Task: estimate the ωB97M-V//ωB97X-D3(BJ) result for the gas-phase dissociative electron attachment e⁻ + AsH2(OiPr) → AsH2 + OiPr⁻ (remark: not checked against measurements).
Answer: thermochemical threshold energy at 0 K 1.10 eV

Q: What does optB88-vdW//r2SCAN+rVV10 give for the reaction Hf(NEtMe)4 → C12H31HfN4* + H* (by C-H scission; Hf(NEtMe)4 = tetrakis(ethylmethylamido)hafnium) at a full inhibitor layer of acetylacetone (enol) (bound by Hacac → C5H7O2* + ½ H2; 2.7 per nm²), less one molecule per cell, on bare W(110) slab (surface cell area 1.48 nm²) (remark: not checked against measurements; other bonds change too)?
A: The reaction energy (from the separated reactants to the adsorbed products) is -1.40 eV.

Task: estimate the DFT-LDA result for polar orthorhombic (Pca21) Hf0.5Zr0.5O2 with Pb on 3.12% of the cation sites and compensating vacancies on 1.56% of the O sites (fully relaxed, single Zr16Hf15PbO63 SQS) (remark: not checked against measurements).
Answer: mean optical permittivity 5.41

Task: estimate the HSE06 (partly with r2SCAN force constants) + T-matrix and Boltzmann transport result for As on O's site in α-Ga2O3 (R-3c) (charge -1, no free-carrier scattering, 1e20 defects/cm³) (remark: the same calculation in r2SCAN missed its lab check on dopants that give free carriers).
Answer: mean phonon-defect scattering rate from the mass change alone (1.5 THz) 0.18 ns⁻¹, mean phonon-defect scattering rate from the mass change alone (2 THz) 0.62 ns⁻¹, mean phonon-defect scattering rate from the mass change alone (3 THz) 4.1 ns⁻¹, mean phonon-defect scattering rate from the mass change alone (4 THz) 9.6 ns⁻¹, mean phonon-defect scattering rate from the mass change alone (6 THz) 16 ns⁻¹ and mean phonon-defect scattering rate from the mass change alone (8 THz) 18 ns⁻¹

Task: estimate the ωB97M-V/SMD//B3LYP-D4 result for Si-N bond scission by aqueous H2SO4 in Si(NH2)2(OH)-NHSiH3 (a model cluster for Si3N4) (microsolvated by 3 additional H2O, c(preassociated etchant) = 1 mol/L, associative path) (remark: this method missed its lab check; in ωB97M-V/SMD it lies below a neighboring minimum, so is no barrier from that side).
Answer: Gibbs energy of the fourth transition state relative to the separated reactants (H transfer, 25 °C) -72.0 kJ/mol

Q: What does optB88-vdW//rev-vdW-DF2 give for the elementary reaction Ta(CH3)(NH2)Cl2* + H* → Ta(NH2)Cl2* + CH4* on ε-TaN(10-11) with N termination (remark: this method puts whole depositions too far uphill)?
A: The reaction energy (each species adsorbed separately) is 0.40 eV.

Q: What does HSE06 on r2SCAN geometries give for an In atom (bonded to 5 O; 3.86 Å from the defect) at interstitial H (charge -1; as a hydroxyl; nearest metals Ga at 2.3 Å, Zn at 2.4 Å, In at 2.6 Å, Zn at 2.9 Å and In at 3.0 Å) in low-density non-crystalline InGaZnO4 (mass density 4.75 g/cm³) (remark: such values missed their lab check, which had only other elements; a learned potential made the glass; metals trap two of the electrons, and in HSE06 such forms are almost never as stable as charge +1; the sign means little, as η is near 1)?
A: The quadrupole coupling C_Q of ¹¹⁵In is 210 MHz.

Task: estimate the a collision-limit estimate on r2SCAN-D4//PBE0-D3(BJ) result for the gas-phase reaction SiCl3(StBu) → SiCl3 + StBu (remark: not checked against measurements).
Answer: log10 of an upper bound on the high-pressure rate constant in s⁻¹ (200 °C) -18.2, log10 of an upper bound on the high-pressure rate constant in s⁻¹ (300 °C) -11.6 and log10 of an upper bound on the high-pressure rate constant in s⁻¹ (400 °C) -6.9

Task: estimate the r²SCAN result for the coherent twin interface on the (10-12) plane in elemental magnesium (#194) (remark: rough).
Answer: expansion normal to the fault 0.03 Å

Q: What does r2SCAN+rVV10 give for the perovskite modification of LaAlO3 ((110) epilayer, biaxial strain -2%, SG Imma) (remark: not checked against measurements)?
A: The effective coordination number of Al is 6, the largest displacement of Al from its ideal site is 0.00 Å and the largest displacement of O from its ideal site is 0.19 Å.

Q: What does HSE give for BaMg2Ge2 (#139) (structure optimized with r2SCAN)?
A: The mean Fermi velocity is 5.18 ×10⁵ m/s.

Task: estimate the r2SCAN+rVV10 result for the reaction 1/2 F2(g) → F(surface) on initially bare AlN(10-10), after adsorbing 8.6 F per nm² (0.93 nm² cell) (remark: not checked against measurements; a rebuilt layer, which a real surface needn't reach).
Answer: mean reaction energy (from zero up to this coverage) -4.34 eV and mean reaction energy (from 6.5 per nm² up to this coverage) -4.11 eV

Task: estimate the RPBE//rev-vdW-DF2 result for the Ir deposition reaction IrH(PF3)4 (g) + 9/2 O3 (g) → Ir (s) + 4 POF3 (g) + 9/2 O2 (g) + 1/2 H2O (g) (remark: this method missed its lab check, putting depositions too far uphill).
Answer: electronic reaction energy -16.41 eV, reaction free energy with each gas at 1 bar (200 °C) -18.60 eV, reaction free energy with each gas at 1 bar (300 °C) -19.07 eV and reaction free energy with each gas at 1 bar (400 °C) -19.52 eV

Q: What does PBEsol ΔSCF on r2SCAN+rVV10 geometries give for an O atom (in CO; bonded to C; one of 2 alike) of reacted Mo(CO)6 (split into C4MoO4 (on Rh) and 2 × CO (on Rh)) on Rh(111) (clean surface) (adsorbed at an areal density of 1.01/nm²) (remark: not checked against measurements; other products may be lower)?
A: The core-level O 1s binding-energy shift (relative to O bonded to C in gaseous hexacarbonylmolybdenum, after adding the adsorbate-free surface's work function) is -4.12 eV.

Task: estimate the B2GP-PLYP-D3(BJ)//ωB97X-D3(BJ) result for the gas-phase ion-pair formation e⁻ + MoO2Cl2(OH2) → MoO2Cl2⁻ + H2O⁺ + e⁻ (remark: not checked against measurements).
Answer: thermochemical threshold energy at 0 K 10.46 eV

Q: What does rev-vdW-DF2 give for the band of the skeletal bend at Si bonded to C, two O and Si (mixed with the skeletal bend at Si bonded to four Si; the higher in wavenumber of 2 such; one mode per cell) at the reacting site after the step Si-H* + Si(nPr)(OMe)3 → Si-Si(nPr)(OMe)2* + MeOH on H/Si(100)-(2×1) at 1 ML coverage (one H on each dimerized Si) (1.2 nm² surface cell) (remark: not checked against measurements; the product may have lower forms)?
A: The infrared intensity (per cell, field normal to the surface) is 1.8 km/mol.

Task: estimate the HSE06 on r2SCAN geometries result for a Zn atom (bonded to 4 O; 3.59 Å from the defect) at interstitial H (charge +1; as a hydroxyl; nearest metals Zn at 2.5 Å, Zn at 2.5 Å, Zn at 2.6 Å, Zn at 2.7 Å and Ga at 3.2 Å) in a-InGaZnO (In:Ga:Zn = 1:1:4) (remark: such values missed their lab check; a learned potential made the glass; the sign means little, as η is near 1).
Answer: quadrupole coupling C_Q of ⁶⁷Zn 14.3 MHz

Q: What does ωB97M(2)//PBE0-D3(BJ) give for the gas-phase reaction Ti(NMe2)4 + HF → TiF(NMe2)3 + HNMe2 (remark: not checked against measurements)?
A: The reaction enthalpy at 298 K is -109.9 kJ/mol.

Q: What does rev-vdW-DF2 give for Pt in place of one Si atom in the top plane of the Si/Ti-terminated C54-TiSi2(131) surface (indices refer to a cell with a < b < c)?
A: The height of Pt above the clean surface's top atoms is 0.28 Å, the displacement of Pt from the lattice site is 0.28 Å, the distance from Pt to the nearest Si is 2.55 Å, the distance from Pt to the nearest Ti is 2.60 Å, the Bader charge of Pt is -1.15 e and the largest displacement of a host atom is 0.19 Å.

Q: What does B3LYP-D4/C-PCM give for the third intermediate in the aqueous cleavage of the Si-N bond of Si(NH2)2(OH)-NHSiH3 (a cluster model of silicon nitride) by F⁻ with NH4⁺ (3 further explicit waters, etchant at 1 mol/L, its parts already together, associative path; at this point: adduct)?
A: The Si-N distance (bond to the leaving group) is 1.745 Å, the Si-F distance (new bond) is 1.743 Å and the angle between the new bond and the bond to the leaving group is 90 degrees.

Task: estimate the r2SCAN+rVV10 result for a surface Ni atom (bonded to H and 5 Si, and to Si of the adsorbate; 0.2 Å above the adsorbate-free surface's top heavy atom) beside intact adsorbed SiH4 on bare NiSi (010) substrate (Pnma axes, b < a, c) (adsorbed at an areal density of 0.89/nm²) (remark: the thin slab distorts; the surface is metastable, as it has a lower form; at best metastable, as a reacted form is lower).
Answer: bond length Ni-H 1.58 Å, shortest bond length Ni-Si 2.38 Å, longest bond length Ni-Si 2.71 Å and bond length Ni-Si (to the adsorbate) 2.32 Å

Task: estimate the r2SCAN-D4//ωB97X-D3(BJ) result for gaseous CuF2 (name: copper difluoride) (remark: not checked against measurements).
Answer: vertical electron affinity 3.29 eV, adiabatic electron affinity 3.32 eV and anion vertical detachment energy 3.56 eV

Q: What does LAK + Landauer transport give for Ta_Al substitution at the (101)[010] STGB in θ-CuAl2 (solute coverage of 4.34 nm⁻²) (remark: the same calculation in r2SCAN missed its lab check on pure metals' clean boundaries; a lower structure of the clean boundary exists; may not be converged)?
A: The specific resistance added to the clean boundary's is 0.769 fΩ m², the specific resistance is 1.45 fΩ m², the mean electron reflection probability is 58.0 % and the Landauer conductance per area is 0.4016 ×10¹⁵ S/m².

In the lab, AgAuZn2 (Fm-3m) shows a = 6.296 Å (diffraction).
Q: What does GGA-PBEsol give for Heusler AgAuZn2?
A: The lattice constant a is 6.2413 Å.